Within DFT (PBEsol), a sheet of Pb4S3O is found to have an ionisation energy of 3.91 eV.

wolframite-type TaScO4(001) in P2/c (10.2 Å thick film) was studied in DFT-LDA, where its ionisation energy equals 7.04 eV.

Within DFT (PBE), BeCdSeTe(11-20) in P3m1 (10.4 Å thick film) is found to have an ionisation energy of 5.52 eV.

Within DFT-LDA, a sheet of WS2 in P63/mmc (layer number N = 1) is found to have an ionisation energy of 5.94 eV. Measurements on WS2 (R3m) find an ionisation energy of 5.74 eV (film, 1 layer).